Simulation summary

(001) bcc indium surface, 7.6 Å film | PBE | work function 3.8 eV [experiment: In (tetragonal, I4/mmm): work function = 4.12 eV]
(112̄0) rhombohedral germanium monotelluride surface, 6.3 Å film | PBE | surface energy 0.3 J/m²
InGaPAs (space group Cm), Hf substituting for In (next to 3 As and 1 P), 12.5% Hf | PBEsol (remark: doubtful: the moment doesn't fit the electron count, so bands are partly filled on this k-mesh) | theoretical widest gap near the Fermi level 0.742 eV | theoretical gap between filled and empty levels 0.000 eV
VCo₄Ni₃Si₄ (space group Pm), neutral silicon on the nickel site (site 3 of 3), 24-atom cell, from the pure elements | PBEsol | formation energy 0.3 eV
2H-tungsten telluride | HSE06@PBE | theoretical widest gap near the Fermi level 1.205 eV | theoretical gap between filled and empty levels 1.205 eV [experiment: WTe2 (Pmn21): band gap = 0.07 eV (nanostructure, 1 layer, micro-focus laser ARPES at 30-40 K)]
(010) Mg₂ZnSi₃N₆ surface (space group Cm), 13.8 Å film | PW91 | ionization potential 4.6 eV
MoNiSi (space group F4̄3m), nickel-site cobalt, 25% Co | r2SCAN | density of states within about 0.4 eV of the Fermi level 0.660 states/eV per atom | spin polarisation near the Fermi level 58.05 % | net spin moment of the cell 6.746 μB | largest spin moment on one atom 1.113 μB
GaAlInB₅N₈ (space group Pm) | PBE | theoretical band gap 2.6 eV
Be₃ZnS₂Te₂ (space group R3m) | r2SCAN | elastic constant C13 32.43 GPa | elastic constant C33 149.9 GPa | elastic constant C44 39.19 GPa | Poisson's ratio (Hill average) 0.241 | longitudinal speed of sound in a polycrystal 5.451 km/s | transverse speed of sound in a polycrystal 3.185 km/s
IrCo2Ag (space group Pmmm), (110) surface, 8.5 Å film | PBEsol | density of states within about 0.2 eV of the Fermi level 1.224 states/eV per atom | spin polarisation near the Fermi level -46.64 %
TaMoS₂Se₂ (space group P3m1), molybdenum-site aluminum, 1 in 4 | PBE+D3(BJ) | lattice constant a 3.323 Å | lattice constant c 12.27 Å | mean distance from the doped site to its 6 nearest neighbours 2.506 Å | change in volume per atom 1.592 %
arsenolamprite (arsenic), sheet, 1 layer | LDA | electron affinity 4.1 eV
(010) ScInN₂ surface (space group C2/m), 6.5 Å film | PBE | surface energy 1.8 J/m²
Pt2Al3Ga (space group Pn-3m) | PBEsol | highest zone-centre vibration of the computed cell 313.6 cm⁻¹ | energy of mixing from PtGa2 and PtAl2 in the Fm-3m structure -3.172 meV/atom
(101̄0) W₂MoN₃ surface (space group P6̄2m), 17.2 Å film | r2SCAN | density of states within about 0.2 eV of the Fermi level 0.521 states/eV per atom
(100) tellurium surface (space group Cmmm), 4.5 Å film | optB88-vdW | surface energy 0.5 J/m²
Ta₂NbC₃ (space group P3̄m1) | r2SCAN | volume 11 Å³ per atom
magnesium metasilicate (space group C2/m), neutral missing magnesium atom, 30-atom cell | PBEsol (remark: doubtful: the moment doesn't fit the electron count, so bands are partly filled on this k-mesh) | theoretical widest gap near the Fermi level 4.192 eV | theoretical gap between filled and empty levels 0.000 eV [experiment: undoped MgSiO3 (enstatite, Pbca): band gap = 8.8 eV (300 K, normal-incidence specular reflectance)]
Pb5S4Se (space group Immm) | PET-OMAD-S (machine-learned potential) | formation energy -0.5 eV per atom
Al₅InGa₂Te₃Se₅ (space group Pm) | LDA | volume 27 Å³ per atom
ScAlCl₆ (space group R3̄), aluminum-site titanium, 1 in 4 | PW91 | net spin moment of the cell 1 μB | largest spin moment on one atom 0.913 μB
orthorhombic ZnGeN2 (space group Pna21), (010) surface, 9.7 Å film | PBEsol | theoretical smallest direct gap 1.553 eV [experiment: bulk ZnGeN2 (Pna21): band gap = 3.2 eV (powder, diffuse reflectance at room temperature)]
(100) W₂MoSi₆ surface (space group C2/m), 3.9 Å film | PBEsol | work function 4.5 eV
theta-tantalum mononitride | PBE | volume 11 Å³ per atom [experiment: volume = 10.78 Å³/atom (diffraction)]